First-principles data

When SrZn4Si3 (P4/mmm) is calculated with r2SCAN+SOC, the V/N is 18.1 Å3/atom.
When intermetallic LaPtNiGa (R3m) is calculated with LDA, the V/N is 18.7 Å3/atom.
When Cd4SnSiO8 (P2/m) is calculated with HISS, the CBM effective mass is 0.27 m0.
When CuAlTe2 (copper aluminum telluride) (R3m) (+4.5% uniaxial strain along [1-100], other dimensions held) is calculated with PBEsol (remark: without LO-TO splitting), the highest Γ-point phonon frequency is 344 cm^-1.
When Cs2AgBr (cesium silver bromide) (P4/mmm) is calculated with GW (G₀W₀@r2SCAN), the calculated minimum direct energy gap is 2.952 eV.
When W4SiGe7 (Imm2) is calculated with HSE06, the density of electronic states g(E) within roughly 0.4 eV on either side of the Fermi level is 0.135 states/eV per atom and the enthalpy of mixing ΔH_mix from the I4/mmm end members WSi2 and WGe2 is 9.437 meV/atom.
We ran PBEsol+SOC on intermetallic Y4FeRuNi2 (I4/mmm) (remark: doubtful: it includes the strain energy of another functional's geometry) and found that its enthalpy of mixing ΔH_mix from the P4/mmm end members Y2RuNi and Y2FeNi is -12.11 meV/atom.
When chalcopyrite ZnSnP2 (+1.6% uniaxial strain along [001]) is calculated with PBEsol, the V/N is 22.4 Å3/atom.
When alpha-AgGaO2 (R-3m) (-1% biaxial strain in the (0001) plane) is calculated with PET-OMAD-S (machine-learned potential), the V/N is 11.7 Å3/atom. When unstrained AgGaO2 (Pna21) is measured, the volume is 13.59 Å³/atom (293 K, diffraction).
We ran SevenNet-l3i5 (machine-learned potential) on CdSnCl6 (cadmium tin chloride) (R-3) and found that its V/N is 25.9 Å3/atom.
We ran SevenNet-0 (machine-learned potential) on AgMg2GaO4 (silver magnesium gallium oxide) (I-42m) (remark: without LO-TO splitting) and found that its highest Γ-point phonon frequency is 605 cm^-1.
We ran MACE-MPA-0+D3(BJ) (machine-learned potential) on Be2Mg2OTe3 (P-4m2) (remark: without LO-TO splitting) and found that its highest Γ-point phonon frequency is 465 cm^-1.
We ran LDA on HfTi2SiC4 (P3m1) (remark: without LO-TO splitting) and found that its highest Γ-point phonon frequency is 820 cm^-1.
We ran PBEsol on HfMnAu4 (P4/mmm) (at 4 GPa) and found that its V/N is 16.7 Å3/atom.
We ran HSE06 on HfO2 (P42/nmc) (-1.2% biaxial strain in the (100) plane) and found that its V/N is 10.7 Å3/atom. Measurements on unstrained HfO2 (P21/c) find a volume of 11.53 Å³/atom (diffraction).
When Ga4AlAs3N2 (C2) (at 16 GPa) is calculated with PBEsol, the calculated band gap Eg is 0.75 eV.
When RbMgP3O6 (R3) is calculated with r2SCAN+D3(BJ)-ATM, the V/N is 15.9 Å3/atom.
We ran HSE06 on Cd4SnSe5 (I4/mmm) and found that its density of electronic states g(E) within roughly 0.2 eV on either side of the Fermi level is 0.096 states/eV per atom.
When intermetallic TaWAu8 (Cmmm) is calculated with PET-OMAD-S (machine-learned potential), the modulus of rigidity (Hill average) is 34.26 GPa, the VRH Young's modulus is 96.75 GPa, the Poisson's ratio νH in the Hill approximation is 0.412, the longitudinal wave velocity of the polycrystalline aggregate is 3.442 km/s, the transverse elastic wave velocity in the polycrystal is 1.333 km/s and the θD^el is 176.0 K.
We ran PBEsol on AgCdInSe3 (silver cadmium indium selenide) (Cm) and found that its bulk elastic modulus is 53 GPa.
We ran HSE06 on CaGa2As2O7 (R32) and found that its V/N is 15.4 Å3/atom.
When La2SSe2 (Immm) is calculated with PBEsol, the θD^el is 176.7 K.
We ran PET-OMat-S (machine-learned potential) on Ga3Al2As4Sb (Imm2) and found that its modulus of rigidity (Hill average) is 35.95 GPa, its VRH Young's modulus is 89.49 GPa, its Poisson's ratio νH in the Hill approximation is 0.245, its Vickers hardness (empirical model) is 5.429 GPa, its longitudinal wave velocity of the polycrystalline aggregate is 4.830 km/s and its transverse elastic wave velocity in the polycrystal is 2.809 km/s.
When InGa3AlP5 (Imm2) is calculated with r2SCAN, the mass per unit volume is 3.934 g/cm3, the mean NN distance is 2.387 Å, the a-axis length is 3.918 Å, the lattice parameter b is 3.918 Å, the c is 27.82 Å and the ⟨dNN⟩ (P site, 4-fold coordination) is 2.404 Å.